Measurements on BaSi2 (orthorhombic, Pnma) find a highest zone-centre phonon of 486 cm⁻¹ (film, Raman microscopy). When cubic barium silicide (P4$_1$32, no. 213) is calculated with DFT (PBEsol) (remark: without LO-TO splitting), the highest optical phonon frequency at Γ is 368 1/cm.
We ran MACE-MPA-0 (machine-learned potential) on LuYAu$_6$ (R$\bar{3}$m, no. 166) (remark: without LO-TO splitting) and found that its highest optical phonon frequency at Γ is 138 1/cm.
When Pb$_2$Hf$_2$P$_3$Cl$_3$ (P$\bar{6}$m2, no. 187) is calculated with DFT (PBE) (remark: without LO-TO splitting), the highest optical phonon frequency at Γ is 309 1/cm.
When B2 RuTi (Pm$\bar{3}$m, no. 221) is calculated with DFT (PBEsol) (remark: without LO-TO splitting), the highest optical phonon frequency at Γ is 231 1/cm.